| Compound | Symmetry | Functional | Remark | Result | experiment |
|---|---|---|---|---|---|
| hexagonal H3NNaO3P | P63 | hybrid DFT (HSE06) | - | computed lowest direct bandgap 7.06 eV; computed band gap including spin-orbit coupling 7.06 eV | - |
| Rb3Sc2F9 | R-3c | hybrid DFT (HSE06) | - | computed lowest direct bandgap 9.13 eV; computed band gap including spin-orbit coupling 9.13 eV | - |
| triclinic C9H13N5O6 | P-1 | hybrid DFT (HSE06) | - | computed lowest direct bandgap 3.20 eV; computed band gap including spin-orbit coupling 3.04 eV | - |
| trigonal Bi4La2O9 | P-3c1 | hybrid DFT (HSE06) | - | computed lowest direct bandgap 3.36 eV; computed band gap including spin-orbit coupling 2.70 eV; computed smallest same-k valence-to-conduction gap with SOC 2.85 eV | - |
| rhombohedral Cl6Cu2Pt | R-3 | hybrid DFT (HSE06) | - | computed lowest direct bandgap 2.09 eV; computed band gap including spin-orbit coupling 1.95 eV; computed smallest same-k valence-to-conduction gap with SOC 2.12 eV | - |
| monoclinic Ba2Br8Ce | C2/m | hybrid DFT (HSE06) | - | computed lowest direct bandgap 2.19 eV; computed band gap including spin-orbit coupling 2.00 eV | - |
| LaRh2O6 | P-31m | hybrid DFT (HSE06) | - | computed lowest direct bandgap 0.60 eV | - |
| κ-Na2O5Si2 | - | hybrid DFT (HSE06) | - | computed lowest direct bandgap 6.39 eV; computed band gap including spin-orbit coupling 6.36 eV | - |
| trigonal Cs2CuFeH6 | P-3m1 | hybrid DFT (HSE06) | - | computed lowest direct bandgap 2.60 eV | - |
| trigonal Cl6NaPtRb | P312 | hybrid DFT (HSE06) | - | computed lowest direct bandgap 3.64 eV; computed band gap including spin-orbit coupling 3.50 eV; computed smallest same-k valence-to-conduction gap with SOC 3.51 eV | - |
| rhombohedral B4CeO12V3 | R32 | hybrid DFT (HSE06) | - | computed lowest direct bandgap 2.96 eV | - |
| tetragonal Na6O5Po | I4mm | hybrid DFT (HSE06) | - | computed lowest direct bandgap 3.23 eV; computed band gap including spin-orbit coupling 2.62 eV; computed smallest same-k valence-to-conduction gap with SOC 2.67 eV | - |
| C26H36CoN2O14 | P-1 | hybrid DFT (HSE06) | - | computed lowest direct bandgap 4.52 eV | - |
| hexagonal HoMnO3 | P63cm | r²SCAN+U | 4f levels left out | computed lowest direct bandgap 1.32 eV | optical gap 1.35 eV (powder, absorption edge) |
| monoclinic BiNbO4 | C2/c | hybrid DFT (HSE06) | - | computed lowest direct bandgap 3.72 eV; computed band gap including spin-orbit coupling 3.07 eV; computed smallest same-k valence-to-conduction gap with SOC 3.25 eV | BiNbO4 (P-1): band gap 3.36 eV (powder, diffuse reflectance); BiNbO4 (phase not stated): band gap 3.5 eV |
| rhombohedral F15ScZr3 | R-3c | DFT (r2SCAN) | - | computed lowest direct bandgap 6.31 eV | - |
| VOF | Pnma | hybrid DFT (HSE06) | - | computed lowest direct bandgap 3.24 eV | - |
| Na5GeAs3 | P21/c | hybrid DFT (HSE06) | - | computed lowest direct bandgap 1.27 eV; computed band gap including spin-orbit coupling 1.23 eV | - |
| monoclinic KNaO3V | C2/c | hybrid DFT (HSE06) | - | computed lowest direct bandgap 3.26 eV | - |
| MnGa2Se4 | P-42m | hybrid DFT (HSE06) | - | computed lowest direct bandgap 1.89 eV | MnGa2Se4 (I-4): optical gap 2.5 eV (at 298 K, from a Tauc plot of absorption, on a single crystal) |
| Ba2ScRuO6 | Fm-3m | hybrid DFT (HSE06) | - | computed lowest direct bandgap 2.15 eV | - |
| monoclinic Br8H2Mo | C2/m | hybrid DFT (HSE06) | - | computed lowest direct bandgap 1.09 eV; computed band gap including spin-orbit coupling 0.82 eV; computed smallest same-k valence-to-conduction gap with SOC 0.92 eV | - |
| tetragonal CdNa2O4Si | I-4 | hybrid DFT (HSE06) | - | computed lowest direct bandgap 4.61 eV; computed band gap including spin-orbit coupling 4.10 eV | - |
| monoclinic K2LiNp2S6 | C2/m | hybrid DFT (HSE06) | - | computed lowest direct bandgap 0.99 eV | - |